La2Zn3Ga2 [C2/m] by r²SCAN → a-axis length 10.83 Å, lattice constant b 4.471 Å, unit-cell edge length c 6.692 Å, density 6.763 g cm⁻³, avg. NN distance r<sub>NN</sub> 2.742 Å, β angle of the conventional unit cell 111.7 deg
TaSn<sub>2</sub>S<sub>4</sub>Se<sub>2</sub>, chlorine replacing sulfur (next to 3 Sn) in a sheet, 1-in-12 replacement by r²SCAN → a-axis length 3.630 Å, lattice constant b 19.88 Å, distance between the outermost atomic planes 3.200 Å, average nearest-neighbor distance at the 3-coordinate dopant site 2.792 Å, change in the in-plane area per atom 1.333 %
germanium diselenide [I-42d, #122] by HSE06 → a-axis length 6.012 Å, unit-cell edge length c 9.520 Å [experimental value: a = 5.731, c = 9.691 Å (powder X-ray diffraction)]
T′-lanthanum cuprate by r²SCAN → a-axis length 3.991 Å, unit-cell edge length c 12.62 Å [experimental value: a = 3.778, c = 13.093 Å (tetragonal K2NiF4 type)]